We ran MACE-MPA-0 (machine-learned potential) on tetragonal lead ruthenium tin oxide (Pb2RuSnO6) (P4/mmm) and found that its minimum optical phonon frequency ω_min at the Γ point (imaginary modes negative) is -88.20 cm-1.
We ran r²SCAN on monoclinic ordered CdSe0.25Te0.75 (Cm) (+2.4% biaxial strain parallel to (100)) and found that its maximum first-shell bond length around tellurium is 2.894 Å and its ε_⊥ (normal to the (100) plane) is -1.886 %.
When tetragonal yttrium scandium indium nitride (YSc2InN4) (P4mm) (pressurized to 7.5 GPa) is calculated with mBJ, the electron effective mass m* is 0.40 m0.
We ran GGA-PBE on barium monoferrite (BaFe2S4) (I4/m) (+1.6% biaxial strain in the (001) plane) (remark: doubtful) and found that its electron effective mass m* is 2.97 m0.
We ran PET-OMat-S (machine-learned potential) on Sc3V3Bi2 (Amm2) (at 1 GPa) and found that its V/N is 20.1 Å³/atom.
We ran PET-OMat-S (machine-learned potential) on murashkoite (iron monophosphide) (-3% (010) biaxial strain, out-of-plane dimension fixed) and found that its energy relative to the unstrained structure is 35.04 meV/atom and its avg. in-plane stress (+ = tension) is -17.28 GPa.
When trigonal Fe-Co-Ni compound Fe3Co2Ni (P-3m1) is calculated with GGA-PBE, the V/N is 11.5 Å³/atom.
When hexagonal Mn-Ir compound Mn3Ir (P63/mmc) is calculated with r²SCAN, the V/N is 11.4 Å³/atom.
We ran GGA-PBEsol on a nanosheet of PtTe2 (platinum ditelluride) (remark: without LO-TO splitting) and found that its highest optical phonon frequency at Γ is 182 cm-1.
When monoclinic Al3Ga3NP5 (Cm) is calculated with GFN1-xTB (tight binding) (remark: without LO-TO splitting), the highest optical phonon frequency at Γ is 456 cm-1.
When HfTi7Si8 (Pmmm) (+1.6% uniaxial strain along [010], other dimensions held) is calculated with GGA-PBE, the density of states N(E) averaged over approximately E_F ± 0.4 eV is 0.580 states/eV per atom.
We ran r2SCAN+SOC on hexagonal TaC (tantalum carbide) (P-62m) and found that its V/N is 12.1 Å³/atom. In the lab, TaC (Fm-3m) shows a volume of 11.04 Å³/atom (diffraction).
We ran GGA-PBEsol on rhombohedral lanthanum nickel zinc oxide (La2NiZnO6) (R-3) (under uniaxial strain of +1.5% in the [0001] direction) and found that its V/N is 11.4 Å³/atom.
We ran PET-OMat-S (machine-learned potential) on LaPb3 (Pm-3m) and found that its V/N is 30.9 Å³/atom. Measurements on it find a volume of 30.16 Å³/atom (diffraction).
We ran WC on CdHgZn3S5 (R3m) (+0.8% biaxial strain in the (0001) plane) and found that its electron effective mass m* is 0.12 m0.
We ran rev-vdW-DF2 on hexagonal titanium tantalum silicide (TiTaSi2) (P-6m2) and found that its density of states N(E) averaged over approximately E_F ± 0.2 eV is 0.446 states/eV per atom and its average band velocity magnitude at E_F is 6.242 10⁵ m/s.
When orthorhombic iridium gold germanide (IrAuGe2) (Pmn21) is calculated with PET-OMat-S (machine-learned potential), the V/N is 17.4 Å³/atom.
We ran DFT-LDA on tetragonal iron platinum boride (FePtB2) (I-4m2) and found that its net spin moment is 0.17 Bohr magnetons per atom.
We ran GGA-PBE on rhombohedral CO6SiSr2 (R32) (+2% biaxial strain parallel to (0001)) and found that its minimum optical phonon frequency ω_min at the Γ point (imaginary modes negative) is 88.74 cm-1.
When hexagonal Ni-Au-In compound Ni7AuIn4 (P-6m2) (pressurized to 16 GPa) is calculated with LDA (VWN), the computed E_gap is 0.00 eV.
We ran r2SCAN+SOC on hexagonal cadmium telluride (P63mc) and found that its G_H is 13.57 GPa, its E_VRH is 36.56 GPa, its second-order elastic constant C11 is 58.87 GPa, its second-order elastic constant C12 is 32.93 GPa, its second-order elastic constant C13 is 26.56 GPa and its second-order elastic constant C33 is 69.05 GPa. In experiments on CdTe (F-43m), the shear modulus is 14.2 GPa. In experiments on CdTe (zincblende, F-43m), the Young's modulus is 37 GPa.
We ran PET-MAD-S 1.6 (machine-learned potential) on Mo2P3F3 (Cmmm) and found that its minimum optical phonon frequency ω_min at the Γ point (imaginary modes negative) is -165.5 cm-1.
We ran PBE+U on monoclinic rubidium manganese iron oxide (Rb6MnFeO5) (Cm) and found that its formation enthalpy is -1.46 eV per atom.
We ran HSEsol on Ba2FeMoO6 (P4/mmm) (P4/mmm order with 33% unlike pairs) and found that its largest atomic spin magnetic moment is 4.164 μB. As measured, Ba2FeMoO6 (Fm-3m) has an ordered moment of 4.1 μB (for Fe, give or take 0.1, at 10 K, by neutron diffraction, on a powder).